Task: estimate the PET-OMat-S (machine-learned potential) result for AuPd₂PtZn₄ in Pmmm, no. 47.
Answer: volume 14.9 Å³/atom

Q: What does DFT-PBE give for KLaO₆Ti₂ in P4/mmm, no. 123 (under biaxial strain of -1.6% in the (001) plane)?
A: The calculated smallest direct gap is 2.086 eV.

When La2NiO4 (I4/mmm) is measured, a = 3.855, c = 12.652 Å (K2MgF4 type). When La2NiO4 (Fmmm) is measured, the density is 7.02 g/cm³ (powder, 298 K, from literature cell parameters, X-ray density).
Task: estimate the DFT-PBEsol result for La₂NiO₄ in I4/mmm, no. 139.
Answer: density 6.861 g/cm³, mean distance to the nearest neighbour 2.178 Å, lattice constant a 3.913 Å, lattice constant c 12.66 Å and mean distance from the Ni site to its 4 nearest neighbours 1.957 Å

Experimentally, AgGaTe2 (I-42d) has a volume of 29.51 Å³/atom (diffraction).
Task: estimate the DFT-PBE result for AgGaTe2 in I-42d.
Answer: volume 31.5 Å³/atom

Task: estimate the DFT-PBEsol result for Fe2CoMn in P4/mmm (remark: doubtful).
Answer: net moment 0.71 μB/atom

Task: estimate the DFT-PBEsol result for Cd2Bi2O7 in Fd-3m.
Answer: density of states within about 0.4 eV of the Fermi level 0.106 states/eV per atom

Task: estimate the DFT-PBEsol result for Al₃As₂Sb in P3m1, no. 156 (under biaxial strain of +1% in the (0001) plane, other dimensions fixed) (remark: without LO-TO splitting).
Answer: top optical phonon 366 cm-1

Experimentally, SnO2 (P42/mnm) has a volume of 11.92 Å³/atom (diffraction).
Task: estimate the rigid-ion Morse (force field) result for fluorite-type tin dioxide.
Answer: volume 10.9 Å³/atom

Task: estimate the PET-MAD-S 1.6 (machine-learned potential) result for Au₂Na₂SeTe in P4mm, no. 99 (at a pressure of 1 GPa).
Answer: volume 23.0 Å³/atom

Task: estimate the B3LYP result for Al3InP4 in P-43m (+1% uniaxial strain along [001]).
Answer: calculated band gap 3.01 eV

Q: What does DFT-PBEsol give for O₈Si₃Ti in Cmmm, no. 65?
A: The volume is 8.5 Å³/atom.

Task: estimate the HSEsol result for Al₂GaN₄Y in P3m1, no. 156 (-1% strain applied along the [0001] axis).
Answer: calculated smallest direct gap 3.535 eV